Calculated properties

compound & symmetry & functional & remark & result & lab value \\
\hline
NiBeAl intermetallic & Pnma, orthorhombic & r²SCAN & - & volume 11 A^3/atom & - \\
calcium nickel oxide (CaNiO$_{3}$) & P6$_{3}$mc, hexagonal & r²SCAN & - & ρ 4.34 g cm⁻³; energy above the convex hull of competing phases 36 meV/atom; energy of cohesion 4.92 eV per atom & - \\
BaReO3Cl3 & Pmn21 & r2SCAN+rVV10 & - & volume 22 A^3/atom & - \\
NH$_{4}$HPBr$_{3}$ & P-1, triclinic & r2SCAN+D4 & - & ρ 2.77 g cm⁻³; energy above the convex hull of competing phases 32 meV/atom & - \\
strontium palladium silicide (SrPd$_{3}$Si$_{2}$) & Imma, orthorhombic & r²SCAN & - & ρ 7.32 g cm⁻³; energy of cohesion 4.69 eV per atom; electronic density of states at the Fermi level N(E$_{F}$) 0.48 per eV per atom & - \\
KHg intermetallic & P-1, triclinic & r²SCAN & - & ρ 5.32 g cm⁻³; energy of cohesion 0.92 eV per atom; electronic density of states at the Fermi level N(E$_{F}$) 0.365 per eV per atom & density 5.41 g/cm³ (KHg type, triclinic, X-ray density, calculated from measured cell) \\
LiMn2F7 & C2/c & r2SCAN+U & - & calculated band gap 1.6 eV & - \\
scandium chromium sulfide (Sc$_{3}$Cr$_{3}$S$_{7}$) & R3, rhombohedral & r²SCAN & - & magnetic moment per atom 0.9 μB/atom & - \\
barium zinc phosphide (Ba$_{2}$ZnP$_{2}$) & Ibam, orthorhombic & DD-RSH-CAM with spin-orbit coupling & - & calculated band gap 1.4 eV & - \\
YAl & Cmcm & PBE & - & net magnetization 0.05 T; absolute value of the spin polarization at E$_{F}$ 17 %; energy by which FM order is favored over the best competing order 1 meV per magnetic atom & - \\
cesium nickel palladium fluoride (CsNiPdF$_{5}$) & Imma, orthorhombic & a study of an altermagnet's splitting in HSE06 (with r2SCAN+U's k-mesh correction) & from a coarse k-mesh & average altermagnetic splitting ⟨ΔE⟩ from HSE06 0.006 eV & - \\
copper tungsten oxide (Cu$_{2}$WO$_{4}$) & Fmm2, orthorhombic & HSE06 & - & calculated smallest valence-to-conduction band separation at the same k-point 1.46 eV; ρ 6.67 g cm⁻³; energy above the convex hull of competing phases 25 meV/atom & Cu2WO4 (P1): band gap 1.97 eV (powder, diffuse reflectance) \\